Compound  Space group  Case  Method  Remark  Result  measured
In3AlO6  R3  neutral In vacancy (site 1 of 3), 40-atom cell  GGA-PBE  -  mean outward relaxation of the nearest neighbours around the defect 0.171 Å; maximum host-atom displacement 0.213 Å  -
α-Sn  -  (111) surface plane, d_slab = 7.6 Å, hydrogen termination  r²SCAN  -  E_surf with the bulk solid and H2 molecules as reference states 0.402 J/m²  -
ordered WGe0.5Si1.5  Amm2  (010) surface plane, 4.6 Å thin film  GGA-PBEsol  -  surface energy σ 2.3 J/m²  -
ordered Ge0.5Si0.5O2  P2_1/c  (010) surface plane, 6.5 Å thin film  LDA  -  E_vac − E_CBM 5.8 eV  -
molybdenum iron boride (MoFe2B4)  -  (001) thin film, ≈12 Å thick, Fe → Os substitution at the outermost Fe sites  GGA-PBE  -  workfunction 5.2 eV  -
magnesium cadmium zinc oxide (MgCd2Zn3O6)  Cm  neutral Cd vacancy (site 1 of 2), 36-atom supercell, elemental reference states  r2SCAN+D4  -  E_form 5.4 eV  -
AlBN2  P3m1  (11-20) surface plane, 4.3 Å thin film  r²SCAN  -  surface energy σ 1.6 J/m²  -
lanthanum palladium antimonide (LaPd2Sb2)  P4/nmm  (100) surface plane, 7.1 Å thin film  GGA-PBE  -  calculated E_g 0.0 eV  bulk LaPd2Sb2 (P4/nmm): band gap = 0 eV (a metal, no gap)
Si5CSn4  P1  -  PET-OMat-S (machine-learned potential)  -  volume 23 Å³/atom  -
V  Im-3m  neutral V interstitial, 32-atom cell, from the pure elements  GGA-PBE  doubtful: it includes the strain energy of another functional's geometry  E_form 4.3 eV  -
ordered In0.25Ga0.75Se  Cm  two-dimensional (2D) nanosheet, thickness of 2 layers  HSE06@PBE  doubtful  ionization potential (IP) 5.8 eV  -
ruthenium iridium oxide (RuIrO4)  Cmmm  (010) surface plane, 6.3 Å thin film  SevenNet-0 (machine-learned potential)  -  surface energy σ 1.0 J/m²  -
CaAsTe3  R-3  -  PBE+D3(BJ)  -  volume 33 Å³/atom  -
titanium iridium oxide (TiIrO4)  Cmmm  -  LDA  -  formation enthalpy -2.2 eV per atom  -
Na2Pt  Cmcm  Au substituting for Pt, under +1.5% of biaxial strain in the (10-10) plane, 1 in 8  GGA-PBE  -  substitution energy E_sub -0.9 eV  -
BaSrCa2N2Cl2  R3m  Se substituting for Cl (next to 3 Ca and 3 Sr), 1 in 8  r²SCAN  -  total magnetization of the cell 1 Bohr magnetons; maximum site-projected spin moment 0.299 Bohr magnetons  -
zinc blende GaAs  -  (110) surface plane, 8.0 Å thin film  rev-vdW-DF2  doubtful: it includes the strain energy of another functional's geometry  surface energy σ 0.7 J/m²  surface energy = 0.86 J/m² (zinc-blende, (110) face)
platinum nickel germanide (PtNiGe2)  Pmn2_1  (100) surface plane, 5.4 Å thin film  GGA-PBEsol  -  workfunction 4.7 eV  -
GeO  P4/nmm  two-dimensional (2D) nanosheet, thickness of 5 layers  HSE06@PBE  -  E_vac − E_CBM 3.6 eV  -
lithium strontium cobalt nitride (LiSr2CoN2)  P4_2/mnm  Ca-for-Li substitution, substitution level 1/4  HSEsol  doubtful: the moment doesn't fit the electron count, so bands are partly filled on this k-mesh  calculated widest band gap in the vicinity of the Fermi level 1.680 eV; calculated E_gap (HOMO-LUMO) 0.000 eV; total magnetization of the cell 8.25 Bohr magnetons; maximum site-projected spin moment 1.846 Bohr magnetons  -
defect stannite ZnIn2Se4  I-42m  (101) surface plane, 15.3 Å thin film  HSE06@PBE  -  ionization potential (IP) 6.4 eV  -
Au  Fm-3m  (110) surface plane, 7.2 Å thin film  GGA-PBEsol  -  surface energy σ 1.2 J/m²  Au (Fm-3m): mean surface energy = 1.41 J/m² (near melting point)
monoclinic ZrO2  P2_1/c  (100) surface plane, 10.1 Å thin film  PBE0@PBE  -  ionization potential (IP) 8.8 eV  -
ordered In0.5GaAl0.5O3  Cm  -  GGA-PBEsol  -  a-axis lattice constant 12.32 Å; b-axis lattice constant 3.073 Å; cell parameter along the c axis 5.985 Å; mass per unit volume 5.707 g/cm^3; average nearest-neighbour interatomic distance 1.889 Å; average nearest-neighbor distance around Al (CN = 6) 1.960 Å  -
beta-GaS  P63/mmc  sheet, 4 layers  HSE  -  calculated E_g 2.5 eV  GaS (beta-GaS, hexagonal layered, P63/mmc): band gap = 2.44 eV (few layers, 10.3 nm, spectroscopic imaging ellipsometry)
Mn2AlB2 MAB phase  -  -  LDA  -  near-Fermi-level density of states (DOS, window half-width ≈ 0.4 eV) 0.683 states/eV per atom; near-E_F spin polarization 4.36 %; maximum site-projected spin moment 0.117 Bohr magnetons  ordered moment = 0.71 μB (for Mn, 1.6 K, neutron powder diffraction)
scandium aluminum nitride (Sc2AlN3)  -  (001) thin film, ≈13 Å thick, Sc → In substitution at the outermost Sc sites  WC  -  calculated E_g 0.3 eV  -
wurtzite ZnO  P63mc  (10-10) surface, 5.7 Å film  HSE06@PBE  -  calculated direct band gap 2.948 eV  bulk ZnO (P63mc): band gap = 3.4 eV (0 K)
rutile HfO2  P4_2/mnm  (110) surface plane, 13.8 Å thin film  r²SCAN  -  calculated E_g 4.3 eV  bulk HfO2 (monoclinic, P21/c): band gap = 5.7 eV
GeSi5  Imm2  (100) surface plane, d_slab = 3.9 Å, hydrogen termination  PBE0@PBE  -  ionization potential (IP) 5.8 eV  -
cobalt nickel silicide (CoNiSi2)  Pmc2_1  (010) surface plane, 5.8 Å thin film  GGA-PBE  -  average nearest-neighbour interatomic distance 2.232 Å; film thickness (nucleus to nucleus) 4.856 Å; minimum interatomic distance 2.201 Å  -
Sr-Pd-Pt compound Sr2PdPt3  R-3m  -  GGA-PBEsol  -  formation enthalpy -0.8 eV per atom  -